Simulation summary

According to r²SCAN+rVV10, Ba2NiP (Imm2) has a total magnetic moment per atom of 0.25 μB per atom.
According to r2SCAN meta-GGA, double perovskite Ca2CoReO6 has a total magnetic moment per atom of 0.00 μB per atom.
According to r2SCAN meta-GGA, M'-type gadolinium tantalate has a total magnetic moment per atom of 0.00 μB per atom. When GdTaO4 (C2/c) is measured, the saturation moment per atom is 1.147 μB (powder, saturating magnetisation at 2 K and 9 T).
At the r2SCAN meta-GGA level, Ti2Cu3 (P4/nmm) shows a total magnetic moment per atom of 0.00 μB per atom.
At the r2SCAN meta-GGA level, cobalt monogermanide (Pnma) shows a total magnetic moment per atom of 0.00 μB per atom.
At the r²SCAN+U+rVV10 level, MnIBr4 (C2/c) shows a total magnetic moment per atom of 0.67 μB per atom.
At the r²SCAN+rVV10 level, C22H28MnN4O6 (P-1) shows a total magnetic moment per atom of 0.08 μB per atom.
According to r2SCAN meta-GGA, GdInO3 (P63cm) has a total magnetic moment per atom of 0.47 μB per atom.